SevenNet-l3i5+D3(BJ) (machine-learned potential) gives gray arsenic (+2.4% uniaxial strain along [1-100]) a softest optical mode frequency at q = 0 (negative if unstable) of 154.0 1/cm.

non-SCC DFTB (tight binding) predicts that silicon carbide (P63/mmc) has a cell volume per atom of 11.5 A^3/atom. Measurements on SiC (27-layer polytype, R3m) find a volume of 10.34 Å³/atom (diffraction).